Computed values

formula	symmetry	case	theory	remark	result	measured
tetragonal NaTl2MnO3 (sodium thallium manganese oxide)	P4_2/mnm	-	PBE+U	-	maximum local spin moment 3.820 Bohr magnetons	-
cubic platinic oxide	Fm-3m	-	r2SCAN	doubtful	volumetric mass density 11.98 g/cm^3	PtO2 (phase not stated): density = 10200 kg/m³ (298 K)
AlB7N8	Cm	at 2 GPa	PBE+D3(BJ)	-	calculated lowest direct band-gap energy E_dir 1.973 eV	-
tetragonal copper aluminum dioxide	I4mm	8 GPa	PBE+D3(BJ)	-	volume per atom 11 Å3/atom	CuAlO2 (R-3m) at ambient pressure: volume = 10.04 Å³/atom (diffraction)
TaTeF2	P4/mmm	-	SevenNet-l3i5 (machine-learned potential)	-	elastic stiffness coefficient c44 17.69 GPa; polycrystalline Poisson's ratio ν (Hill average) 0.313; longitudinal sound velocity vl (polycrystalline) 4.661 km s⁻¹; polycrystalline transverse sound velocity 2.430 km s⁻¹; elastic Debye temperature θD 285.1 K	-
cuprite (red copper oxide)	-	biaxial ε∥ = -1.2%, (111) plane	PBEsol	-	E_strain 0.173 meV per atom; mean in-plane stress σ∥ (positive = tensile) -0.103 GPa	-
cubic perovskite lead(II) zirconate	-	-	MS2	-	calculated lowest direct band-gap energy E_dir 2.404 eV	-
La2GeCl2	R-3m	-	r²SCAN+D3(BJ)	-	elastic stiffness coefficient c13 13.19 GPa; elastic stiffness coefficient c33 25.83 GPa; elastic stiffness coefficient c44 8.83 GPa; polycrystalline Poisson's ratio ν (Hill average) 0.263	-
WSeTe	-	2D form	HSE06	doubtful	ionization potential 5.7 eV	-
tetragonal Cr-Au compound CrAu4	I4/m	-	PBE	-	net magnetic moment μ 0.8 μB/atom	-
orthorhombic GeSiO4	C222_1	-	WC	-	harmonic mean of the directional hole effective masses 2.569 m_0	-
tetragonal CdSn3Se4 (cadmium tin selenide)	P4mm	-	r²SCAN+rVV10	doubtful	DOS within ~0.2 eV of EF 0.176 states/eV per atom	-
Pt3Ni4	C2/m	spins ferromagnetic	r2SCAN	doubtful: it includes the strain energy of another functional's geometry	ΔEf -0.1 eV/atom	-
monoclinic SnGeTe2	Cm	-	PBE	-	volume per atom 31 Å3/atom	-
rhombohedral dicesium oxide	R-3m	biaxial ε∥ = -2%, (0001) plane	PBE	doubtful	static dielectric constant ε0 12	-
monoclinic Ga2PAs	Cm	biaxial ε∥ = -1%, (100) plane	GW (G0W0 from PBE)	-	calculated lowest direct band-gap energy E_dir 2.008 eV	GaP0.5As0.5 (alloy, F-43m): smallest direct gap = 2.04 eV (polycrystal, 1e+17 carriers per cm³, 300 K, electroreflectance)